{"formula": "Pb₄FeSb₆S₁₄", "sg": "P2₁/c", "xc": "vdW-DF3-opt2", "magnetic moment [μB per atom]": 0.00}
{"formula": "Eu₂ZnGe₂OS₆", "sg": "P-42₁m", "xc": "AM05", "remark": "in its own antiferromagnetic order", "magnetic moment [μB per atom]": 0.00}
{"formula": "rock salt vanadium monoxide", "sg": "Fm-3m", "xc": "rev-vdW-DF2", "remark": "in its own antiferromagnetic order", "magnetic moment [μB per atom]": 0.00}
{"formula": "marcasite FeTe2", "sg": "Pnnm", "xc": "B3LYP", "magnetic moment [μB per atom]": 0.00}
{"formula": "MnGeO3", "sg": "Pbca", "xc": "PBE+D3", "remark": "D3 may have made this false; in its own antiferromagnetic order", "magnetic moment [μB per atom]": 0.00}
{"formula": "hcp scandium", "xc": "BLYP", "magnetic moment [μB per atom]": 0.00}
{"formula": "lacunar spinel GaV₄Se₈", "sg": "F-43m", "experimental value": "GaV4Se8 (rhombohedral distorted lacunar spinel, R3m): saturation moment per atom = 0.06538 μB (1.8 K, SQUID magnetometry)", "xc": "HSEsol", "magnetic moment [μB per atom]": 0.54}
{"formula": "L12 Mn₃Ir", "sg": "Pm-3m", "xc": "HSE06+D3", "magnetic moment [μB per atom]": 1.03}
{"formula": "Sc₅Ga₃", "sg": "P6₃/mcm", "xc": "revTPSS", "magnetic moment [μB per atom]": 0.00}
{"formula": "Be3Mn4Si3O12S", "sg": "P-43n", "xc": "rVV10", "remark": "in its own antiferromagnetic order", "magnetic moment [μB per atom]": 0.00}
{"formula": "double perovskite Cs2NaFeCl6", "sg": "Fm-3m", "xc": "r2SCAN meta-GGA", "remark": "in its own antiferromagnetic order", "magnetic moment [μB per atom]": 0.00}
{"formula": "MoBr3", "sg": "Pmmn", "xc": "SCAN", "remark": "in its own antiferromagnetic order", "magnetic moment [μB per atom]": 0.00}
{"formula": "Mn₃Sn", "sg": "P6₃/mmc", "xc": "DFT-LDA", "remark": "in its own antiferromagnetic order", "magnetic moment [μB per atom]": 0.00}
{"formula": "chromium(II) fluoride (CrF₂)", "sg": "P2₁/c", "xc": "LAK", "magnetic moment [μB per atom]": 1.33}
{"formula": "cubic Laves phase NbCr₂", "xc": "r²SCAN0", "magnetic moment [μB per atom]": 1.29}
{"formula": "dicalcium ferrite (Ca₂Fe₂O₅)", "sg": "Pnma", "xc": "vdW-DF2", "remark": "in its own antiferromagnetic order", "magnetic moment [μB per atom]": 0.00}